Computed values

## AgAuIn4 intermetallic (P-6m2, No. 187), superlattice with 3/3 periodicity
HSE12s results
calculated bandgap energy: 0.00 eV

## cuprous aluminum tetrabromide (I-4, No. 82)
evGW0@r²SCAN results
calculated bandgap energy: 4.67 eV
lab value: CuAlBr4 (P-42c): optical gap 4.39 eV (powder, diffuse reflectance onset)

## HgCN2 (R-3m)
DD-PBE0+SOC results
calculated bandgap energy: 1.77 eV

## NaCuZrS3 (Cmcm)
HSE06 results
calculated bandgap energy: 1.43 eV
lab value: band gap 1.4 eV (powder, diffuse reflectance)